At the HSE level, monoclinic Ag$_{5}$H$_{3}$F$_{2}$ [C2/m] shows a calculated band gap of 0.0 eV.
According to MACE-MPA-0 (machine-learned potential), CuPt-ordered Ga2PAs [R3m] (-0.5% biaxial strain in the (0001) plane) has a strain-induced change in total energy of 0.555 meV/atom and a ⟨σ$_{∥}$⟩ (tension positive) of -0.807 GPa.
At the r²SCAN level, SnZnSeTe [Pm] shows a lowest optical-branch frequency at the BZ center (negative for an imaginary mode) of 38.19 1/cm.
According to HSE, NbCo2Sn [Fm-3m] has a mean atomic volume of 15 Å3/atom. When it is measured, the volume is 14.56 Å³/atom (diffraction).
According to r²SCAN+rVV10, tetragonal NbSrNO$_{2}$ [I4cm] (uniaxial strain ∥ [110]: -0.5%) has a mean atomic volume of 13 Å3/atom.
At the HISS level, cubic SnCo$_{2}$Sc [Fm$\bar{3}$m] (under an applied pressure of 15 GPa) (remark: doubtful) shows a lowest optical-branch frequency at the BZ center (negative for an imaginary mode) of 190.2 1/cm.
At the r²SCAN level, orthorhombic MoNb [Imma] shows a lowest optical-branch frequency at the BZ center (negative for an imaginary mode) of 182.5 1/cm, an electron-phonon coupling parameter of 0.285 and an average distance an electron travels between collisions at 300 K of 14.55 nm.
According to r²SCAN, HP-clinoenstatite magnesium metasilicate (biaxially strained by -2.25% in the (001) plane, cell otherwise fixed) has a calculated band gap of 5.8 eV. Experimentally, unstrained MgSiO3 (enstatite, Pbca) has a band gap of 8.8 eV (300 K, normal-incidence specular reflectance).
According to vdW-DF-C09, rhombohedral Mg$_{3}$Ba$_{3}$Sb$_{2}$AsH$_{3}$ [R3] has a B$_{0}$ of 38 GPa.
At the HSEsol level, InGaTe2 [P3m1] shows a calculated direct gap E$_{g}$,dir of 0.820 eV.
According to LAK, tetragonal Hg$_{3}$MgO$_{4}$ [I4/mmm] (remark: doubtful: it includes the strain energy of another functional's geometry) has a formation energy of -0.8 eV atom⁻¹.
According to PET-MAD-S 1.6 (machine-learned potential), trigonal Ti$_{2}$Si$_{3}$C$_{5}$ [P3m1] has a formation energy of -0.3 eV atom⁻¹.
At the HSE level, orthorhombic Au$_{2}$Nb$_{5}$Ta$_{3}$ [Amm2] (under an applied pressure of 8 GPa) shows a mean atomic volume of 17 Å3/atom.
At the rVV10 level, monoclinic ZrTe$_{2}$S$_{6}$ [C2/m] ((001)-plane biaxial strain: -2%) shows a mean atomic volume of 24 Å3/atom.
At the r²SCAN level, rhombohedral CuCs$_{5}$SbAs [R3m] shows a formation energy of -0.5 eV atom⁻¹.
At the RS-DDH level, triclinic La$_{3}$Cs$_{3}$Te$_{2}$S$_{4}$ [P1] shows a calculated band gap of 3.4 eV.
According to r²SCAN, cubic GaCuHf$_{2}$ [Fm$\bar{3}$m] has a mean atomic volume of 17 Å3/atom.
At the EAM (force field) level, cubic AgCuZr$_{6}$ [Pm$\bar{3}$] (remark: without LO-TO splitting) shows a highest optical phonon frequency at Γ of 301 1/cm.
At the HSE12 level, hexagonal AlV$_{2}$O [P6$_{3}$/mmc] shows a calculated band gap of 0.0 eV.
According to GGA-PBEsol, tetragonal Al$_{2}$Ru$_{4}$WTi [P4/mmm] has a B$_{0}$ of 257 GPa.
At the HISS level, rhombohedral AlGeS$_{2}$ [R$\bar{3}$m] shows a density of states N(E) averaged over approximately E$_{F}$ ± 0.2 eV of 0.153 states/eV per atom and an average Fermi velocity of 8.735 10⁵ m/s.
At the HSE06+D3(BJ) level, trigonal TaVCSe$_{2}$ [P3m1] ((11$\bar{2}$0)-plane biaxial strain: -0.75%) shows a calculated band gap of 0.0 eV.
At the GGA-PBEsol level, trigonal TaTi$_{3}$Ge$_{2}$ [P$\bar{3}$m1] shows a B$_{0}$ of 157 GPa.
According to HSE, tetragonal CuNi$_{5}$ [P4/mmm] has a density of states N(E) averaged over approximately E$_{F}$ ± 0.2 eV of 0.410 states/eV per atom, a degree of spin polarisation around E$_{F}$ of -50.14 % and a largest local spin magnetic moment μ$_{spin}$ of 1.066 μB.
At the GGA-PBEsol level, orthorhombic InCuNi [Amm2] shows a mean atomic volume of 16 Å3/atom.
At the r²SCAN level, ScAl3Ga2N6 [P3m1] shows a calculated band gap of 3.2 eV.
At the BEEF-vdW level, trigonal CoK$_{2}$O$_{2}$F [P$\bar{3}$m1] shows a formation energy of -1.6 eV atom⁻¹.
At the GFN1-xTB (tight binding) level, orthorhombic Al$_{2}$GaAs$_{3}$ [Cmc2$_{1}$] shows a B$_{0}$ of 63 GPa.
According to GAM, orthorhombic AlAgTa [Imma] has a formation energy of 0.1 eV atom⁻¹.
According to GGA-PBEsol, cubic Li$_{2}$Ca [Fd$\bar{3}$m] (constrained to the CaAl$_{2}$ lattice) has an intrinsic resistivity at 300 K of 29 μΩ cm.
According to r²SCAN, tetragonal Ca$_{3}$Al$_{2}$O$_{6}$ (tricalcium aluminate) [I4/mmm] has an average electron effective mass of 0.61 mₑ.
At the optB88-vdW level, monoclinic SnY$_{2}$Se$_{4}$ [C2/m] shows a formation energy of -1.5 eV atom⁻¹.